Within HSE03, neutral Li on the Ta site (Li_Ta) in LiNbO3-type lithium metatantalate (40-atom cell) is found to have a calculated widest DOS gap near the Fermi level EF of 1.946 eV, a calculated E_LUMO − E_HOMO of 0.000 eV, a net magnetic moment of the simulation cell (spin only) of 4 μB and a maximum local spin moment of 0.808 μB. In the lab, undoped LiTaO3 (R3c) shows an optical gap of 4.64 eV (single crystal, optical absorption). P substituting for Se (site 4 of 4) in Mo4S3Se4Te [Pm] (1 in 8) was studied in PBE+rVV10L, where its calculated widest DOS gap near the Fermi level EF equals 0.259 eV and its calculated E_LUMO − E_HOMO equals 0.000 eV. PbCdI4 [R-3m] was studied in PBE+D3(BJ), where its calculated widest DOS gap near the Fermi level EF equals 1.899 eV and its calculated E_LUMO − E_HOMO equals 1.899 eV. The neutral O vacancy (V_O) (site 2 of 3) in Ti₃Se₂O₄ [C2, monoclinic] (27-atom cell) was studied in DFT-PBE, where its calculated widest DOS gap near the Fermi level EF equals 0.668 eV and its calculated E_LUMO − E_HOMO equals 0.653 eV. Within DFT-PBE, a P dopant on a Se site (P_Se) in Cd₄Se₂STe [Pmm2, orthorhombic] (25% P) is found to have a calculated widest DOS gap near the Fermi level EF of 0.406 eV and a calculated E_LUMO − E_HOMO of 0.000 eV. Sc₂InAl₃N₆ [P31m, trigonal] was studied in DFT-PBE, where its calculated widest DOS gap near the Fermi level EF equals 2.652 eV and its calculated E_LUMO − E_HOMO equals 2.652 eV. Within HSE06@PBE, the neutral Se vacancy (V_Se) in ordered MgSe₀.₂₅Te₀.₇₅ [Cm, monoclinic] (32-atom cell) (remark: doubtful) is found to have a calculated widest DOS gap near the Fermi level EF of 1.824 eV. Within hybrid DFT (HSE06), a Fe dopant on a Co site (Fe_Co) in cobaltous fluoride [P4₂/mnm, tetragonal] (under -1.6% of biaxial strain in the (001) plane, 1 in 8) is found to have a calculated widest DOS gap near the Fermi level EF of 3.112 eV, a calculated E_LUMO − E_HOMO of 3.112 eV, a net magnetic moment of the simulation cell (spin only) of 25 μB and a maximum local spin moment of 3.422 μB. A neutral C interstitial (Cᵢ) in ordered Ge₀.₂Si₀.₈C [I-4m2, tetragonal] (50-atom cell) was studied in PW91 (remark: doubtful: the moment doesn't fit the electron count, so bands are partly filled on this k-mesh), where its calculated widest DOS gap near the Fermi level EF equals 1.268 eV and its calculated E_LUMO − E_HOMO equals 0.000 eV. Within HSE06+D3(BJ), ordered KI₀.₇₅Cl₀.₂₅ [Pm-3m, cubic] is found to have a calculated widest DOS gap near the Fermi level EF of 5.070 eV and a calculated E_LUMO − E_HOMO of 5.070 eV. Within PBE+D3(BJ), Al₅BP₆ [Cm, monoclinic] is found to have a calculated widest DOS gap near the Fermi level EF of 1.259 eV and a calculated E_LUMO − E_HOMO of 1.259 eV. The neutral Ge vacancy (V_Ge) (next to 1 Se and 5 Te) in Sn₄Ge₂Se₃Te₃ [Pm, monoclinic] (24-atom cell) was studied in DFT (LDA), where its calculated widest DOS gap near the Fermi level EF equals 0.421 eV and its calculated E_LUMO − E_HOMO equals 0.000 eV.